compound; symmetry; system; functional; remark; static dielectric constant; expt.
NbTaLu₂O₈; I4̄, No. 82; -; r2SCAN; -; 21.1; -
Cs2TiBr5I; I4mm; +0.5% biaxial strain in the (110) plane; r2SCAN; -; 7.4; -
Ga₃Al₂P₃Se₃; Pm, No. 6; -; PBEsol; doubtful; 11.3; -
Ba2AlNbO6; Fm-3m; -; PBEsol; -; 26.4; -
Mg2Cd2Se3S; P1; -; PBEsol; doubtful; 12.0; -
CaAcGaO4; I4mm; -; r2SCAN; -; 31.6; -
AlGaS₃; Cc, No. 9; -; PBEsol; -; 9.9; -
K2MgGeSe2S2; C2; -; PBEsol; -; 8.6; -
chalcopyrite lithium indium telluride; -; (110) in-plane biaxial strain of +0.8%; PBEsol; -; 10.1; unstrained LiInTe2 (tetragonal, I-42d): static permittivity 7.9
BiRb₂IO₆; Fm3̄m, No. 225; -; PBEsol; doubtful; 31.8; -
Bi₂Se₃ (bismuth selenide); R3̄c, No. 167; constrained to the Bi₂S₃ lattice; r2SCAN+D4; doubtful; 41.0; unstrained Bi2Se3 (rhombohedral tetradymite, R-3m): static permittivity 113 (in the basal plane)
Cd₄CaSrSe₆; C2, No. 5; -; PBEsol; doubtful; 44.2; -
AuRb₂Cl; P4/mmm, No. 123; -; PBEsol; -; 8.4; -
Zn₅BeSe₆; P3m1, No. 156; -; PBEsol; -; 9.6; -
Ba4SrTe5; R-3m; -; PBEsol; -; 12.6; -
Cs5H3F2; C2/m; +1.2% biaxial strain in the (001) plane; r2SCAN; -; 9.1; -